- Ba2YTaO6 (space group C2/m, No. 12): SCAN (remark: doubtful: it includes the strain energy of another functional's geometry) formation energy -3.54 eV per atom
- Ge3PbC4 (space group Pm): PET-OMAD-S (machine-learned potential) lowest optical phonon at the zone centre (negative if imaginary) 26.62 cm⁻¹
- Al4PAsSb2 (space group Pmm2, No. 25): r²SCAN+D3(BJ) volume 25.0 Å³ per atom
- Co3Ga2Ge2 (space group Immm, No. 71): r²SCAN+rVV10 volume 12.8 Å³ per atom
- TaWMoRu (space group F-43m, No. 216): LDA elastic constant C44 119.0 GPa, Poisson's ratio (Hill average) 0.320, longitudinal speed of sound in a polycrystal 5.471 km/s, transverse speed of sound in a polycrystal 2.812 km/s, elastic Debye temperature 379.4 K
- Ca2Zn3S5 (space group R3m, No. 160): r2SCAN theoretical smallest direct gap 2.486 eV
- Pb2Sb2O4BrCl (space group Amm2, No. 38), +1.6% axial strain along [001] at fixed cross-section: r2SCAN lowest optical phonon at the zone centre (negative if imaginary) 54.11 cm⁻¹, mean electronic relative permittivity 5.282, long-wavelength refractive index (mean over directions) 2.298
- Sc4Zn3Al (space group R-3m, No. 166): optPBE-vdW volume 19.0 Å³ per atom
- CaMn2Sb2 (space group P21/m): optB86b-vdW theoretical band gap 0.00 eV
- Be3ZnS3Te (space group R3m): PBEsol static dielectric constant 8.7
- FrTlInCl3 (space group Cmmm): r2SCAN density 4.748 g/cm³, mean distance to the nearest neighbour 3.096 Å, lattice constant a 6.752 Å, lattice constant b 19.91 Å, lattice constant c 6.750 Å, mean distance from Tl to its 6 nearest neighbours 3.320 Å
- CaHfPt2Sn (space group I-4m2, No. 119), in the unit cell of CaTiPt2Sn: r²SCAN+SOC density of states within about 0.2 eV of the Fermi level 0.542 states/eV per atom
- Ir3ZnGa2 (space group P4/mmm, No. 123): MACE-MPA-0 (machine-learned potential) formation energy -0.37 eV per atom
- MgPb3Sn2Te6 (space group C2/m), at 2 GPa: HSE06 longest distance from Mg to its first shell of neighbours 3.026 Å, change in volume -4.118 %
- eta-AuSn4 (space group Ccce, No. 68), +3% axial strain along [100] at fixed cross-section: r2SCAN (remark: without LO-TO splitting) highest zone-center phonon frequency 125 cm⁻¹
- Ca2CuO3 (space group Immm, No. 71), uniaxial [001] strain of +0.5%: HSE06 lowest optical phonon at the zone centre (negative if imaginary) 161.3 cm⁻¹
- Pb6CdSe7 (space group I4/mmm, No. 139), +1% equibiaxial strain in (110), other strain components zero: r2SCAN energy relative to the unstrained cell 2.201 meV/atom, mean in-plane stress, positive in tension 1.176 GPa
- Ba2TcH7 (space group Cm, No. 8): vdW-DF-cx hole mass (harmonic mean over directions) 4.308 m_e
- YScSn (space group P4/nmm, No. 129): HSE06 lowest optical phonon at the zone centre (negative if imaginary) 79.68 cm⁻¹
- MgTe (space group R-3m, No. 166), uniaxial [11-20] strain of +1%: HSE06+D3 theoretical smallest direct gap 2.980 eV, energy relative to the unstrained cell 0.352 meV/atom, uniaxial stress, positive in tension 0.346 GPa [observed: unstrained MgTe (F-43m): band gap 3.5 eV (quoted in the Experimental column of Table 1)]
- CaAg2Se2 (space group P-3m1, No. 164): PBEsol volume 22.2 Å³ per atom
- Mg2Al2S3Te2 (space group P-3m1, No. 164), (0001) in-plane biaxial strain of -1.6%: MACE-MPA-0+D3(BJ) (machine-learned potential) energy relative to the unstrained cell 4.512 meV/atom, mean in-plane stress, positive in tension -1.962 GPa
- Ag2ZnPbS4 (space group I-4): LDA (remark: without LO-TO splitting) highest zone-center phonon frequency 311 cm⁻¹
- Sr2CdI6 (space group P-31m), at 1.5 GPa: r²SCAN+D3(BJ) (remark: without LO-TO splitting) highest zone-center phonon frequency 152 cm⁻¹